Simulation summary

Within PET-MAD-S 1.6 (machine-learned potential), Ta2HfSnS4 [P-6m2, #187] is found to have a volume per atom of 20.1 Å³/atom.

Ti3Ta2Pt4Cu [P4mm, #99] was studied in GGA-PBEsol, where its volume per atom equals 15.1 Å³/atom.

Within LDA, dicesium tin hexaiodide double perovskite (uniaxial strain ε = +1% along [001]) is found to have a volume per atom of 40.5 Å³/atom. Experiment gives unstrained Cs2SnI6 (Fm-3m) a volume of 43.67 Å³/atom (293 K, diffraction).

Within PET-MAD-S 1.6 (machine-learned potential), Zr3O [R-3c] (+1% uniaxial strain along [0001]) is found to have a volume per atom of 18.1 Å³/atom. In experiments on unstrained Zr3O (R-3c), the volume is 17.83 Å³/atom (diffraction).

Within r²SCAN, Mo5Ag2 [Fmmm, #69] (-0.75% (001) biaxial strain) is found to have a volume per atom of 15.9 Å³/atom.

tantalum(IV) oxide (TaO2) [I41/a, #88] was studied in MACE-MPA-0 (machine-learned potential), where its volume per atom equals 11.9 Å³/atom.

Within PET-OMAD-S+D3(BJ) (machine-learned potential), Ga2TeSe [R3m] (-1.2% biaxial strain in the (0001) plane) is found to have a volume per atom of 25.0 Å³/atom.

Within PBE+U, Na3VS2O9 [P21/m, #11] is found to have a volume per atom of 12.8 Å³/atom.

α-cristobalite silicon(IV) oxide was studied in PBEsol+D3(BJ), where its volume per atom equals 13.5 Å³/atom. Measurements on it find a volume of 14.35 Å³/atom (diffraction).

Within GFN1-xTB (tight binding), InAlPAs [P3m1] is found to have a volume per atom of 23.7 Å³/atom.

Within r²SCAN, elemental iron (Fe) [Fm-3m, #225] (remark: doubtful) is found to have a volume per atom of 10.1 Å³/atom. Experimentally, Fe (Im-3m) has a volume of 11.78 Å³/atom (298 K, diffraction).

Within GGA-PBEsol, Ba2NiCl4I2 [I4/mmm] is found to have a volume per atom of 34.1 Å³/atom.